At the PBEsol level, Br incorporated on the N sublattice (BrN) in B1 indium(III) nitride (1 in 16) shows a ΔE_sub of 2.58 eV.
According to PBEsol, KZrSe2F [P21/m] has a bulk modulus K of 27 GPa.
At the HSE06 level, the (100) surface of In₃P₂As [Pmn2₁, orthorhombic] (8.4 Å film) shows a calculated minimum direct band gap of 1.790 eV.
According to r²SCAN, Nb₂WCrC₂ [P4mm, tetragonal] has an a of 3.158 Å, a cell parameter along the c axis of 7.392 Å, a crystal density of 10.04 g/cm^3, an avg. NN distance r_NN of 2.071 Å and a shortest interatomic distance of 1.950 Å.
At the HSE06 level, a neutral Pt vacancy (site 1 of 3) in La4Pt3Zn [Pmm2] (32-atom cell) shows a near-Fermi-level density of states (DOS, window half-width ≈ 0.4 eV) of 0.683 states/eV per atom.
At the r2SCAN+rVV10 level, Zn incorporated on the Sn sublattice (ZnSn) in Ba₄CaAl₅Sn [P6̄m2, hexagonal] (1 in 4) shows a ΔE_sub of 2.29 eV.
At the PBEsol level, Ag₂PdCoF₆ [P1̄, triclinic] shows a G_H of 18.94 GPa, a Young's modulus E in the Hill approximation of 51.93 GPa, a maximum local spin moment of 2.635 Bohr magnetons, a ν_H of 0.371, an aggregate compressional wave velocity V_P of 3.801 km/s and a transverse elastic wave velocity in the polycrystal of 1.722 km/s.
At the OFR2 level, P substituting for O (site 3 of 8) in BiTaO4 [P-1] (1 in 16) shows a calculated largest E_g near the Fermi energy of 0.980 eV and a calculated energy of the lowest unoccupied state relative to the highest occupied state of 0.980 eV. Experiment gives undoped BiTaO4 (P-1) a band gap of 3.06 eV (powder, UV-vis diffuse reflectance).
At the PBEsol level, Ge substituting for Ga (site 3 of 6) in Ga6AlN2P5 [Cm] (1 in 12) shows a calculated largest E_g near the Fermi energy of 0.856 eV and a calculated energy of the lowest unoccupied state relative to the highest occupied state of 0.000 eV.
According to MS2, Hf2Ti2Al3 [Cmmm] has a calculated E_g of 0.00 eV.
According to EAM (force field), the (110) surface of Ag₇Al₃ [Pmm2, orthorhombic] (7.1 Å film) has a specific surface energy of 0.94 J/m2.
According to r2SCAN+SOC, the (110) surface of Mg₂TaN₃ [C2/c, monoclinic] (14.9 Å film) has a VBM depth below vacuum of 4.42 eV.
At the HSE06+D3 level, a freestanding sheet of YTeBr [Pmmn, orthorhombic] (2 layers) shows a calculated minimum direct band gap of 2.254 eV.
According to PET-MAD-S 1.6 (machine-learned potential), Ba₂Ag₃HgGa₆ [P6̄m2, hexagonal] has a bulk modulus K of 55 GPa.
At the r²SCAN level, a neutral Nb-on-Co antisite defect (NbCo) (next to 4 Co, 2 Cr and 6 Nb) in NbCrCo [Amm2, orthorhombic] (36-atom cell, from the pure elements) shows an E_f of 1.00 eV.
At the r²SCAN level, a (001)-oriented film of ZrWSi (about 8 Å thick (on the ordered crystal's own axes)) shows a near-Fermi-level density of states (DOS, window half-width ≈ 0.2 eV) of 0.676 states/eV per atom.
At the HSE06 level, BeNa₂SiSe₄ [I4̄, tetragonal] shows a conduction-band effective mass of 0.25 m_0.
According to r²SCAN, the (110) surface of Ti₂NbSn [Ama2, orthorhombic] (10.7 Å film) has a work function of 3.85 eV.
According to PBEsol, Te incorporated on the As sublattice (TeAs) (next to 1 Al and 3 Ga) in ordered Ga₀.₅Al₀.₅As₀.₂₅Sb₀.₇₅ [Pm, monoclinic] (1 in 4) has a calculated largest E_g near the Fermi energy of 0.361 eV and a calculated energy of the lowest unoccupied state relative to the highest occupied state of 0.000 eV.
According to r²SCAN, the (010) surface of Ca₂FeReO₆ [P2₁/c, monoclinic] (8.3 Å film) (remark: doubtful) has a total magnetic moment per atom of 0.43 μB per atom.
According to PET-MAD-S 1.6 (machine-learned potential), Pb₃GeTe₁₂ [I4/mmm, tetragonal] has a mean atomic volume of 32.8 Å^3/atom.
According to PBEsol, Rb₂TeBr₃ClI₂ [Cm, monoclinic] (remark: doubtful) has a conduction-band effective mass of 0.48 m_0.
At the WC level, ordered Ba₀.₅Sr₀.₅LaVO₄ [Amm2, orthorhombic] shows a near-Fermi-level density of states (DOS, window half-width ≈ 0.4 eV) of 0.303 states/eV per atom, a near-E_F spin polarization of 79.00 % and a maximum local spin moment of 1.678 Bohr magnetons.
According to HSE06, the (112̄0) surface of Co₂AgCu [R3̄m, rhombohedral] (7.7 Å film) (remark: doubtful: it includes the strain energy of another functional's geometry) has a specific surface energy of 0.82 J/m2.
According to PBEsol, a neutral B interstitial in CaFe4Al8 [C2/m] (26-atom cell) has a near-Fermi-level density of states (DOS, window half-width ≈ 0.4 eV) of 0.552 states/eV per atom, a near-E_F spin polarization of -25.44 %, a net spin magnetisation per cell of 9.952 Bohr magnetons and a maximum local spin moment of 1.394 Bohr magnetons.
According to PBEsol+SOC, Ti incorporated on the Mo sublattice (TiMo) in scheelite-type barium molybdate(VI) (1 in 4) has a net spin magnetisation per cell of 2 Bohr magnetons, a maximum local spin moment of 0.558 Bohr magnetons and a maximum magnitude of the site-projected orbital moment of 0.003 Bohr magnetons.
According to vdW-DF-C09, Tl₂HfCl₄I₂ [C2/m, monoclinic] has a ΔH_f of -1.65 eV per atom.
According to HSE06, K₃VO₈ [I4̄2m, tetragonal] (remark: doubtful) has a calculated largest E_g near the Fermi energy of 3.058 eV.
At the OFR2 level, Zr3InN [Cmcm] shows a near-Fermi-level density of states (DOS, window half-width ≈ 0.4 eV) of 0.576 states/eV per atom.
According to r2SCAN+D4, LiO2 [Pa-3] has a ΔH_f of -0.88 eV per atom.
At the PET-OMAD-S (machine-learned potential) level, S substituting for As (site 1 of 2) in Al3PAsSb [P3m1] (1 in 8) shows a ΔE_sub of -0.48 eV.
According to r²SCAN, the (100) surface of Cu₄Al [P2₁/m, monoclinic] (8.4 Å film) has a work function of 4.25 eV.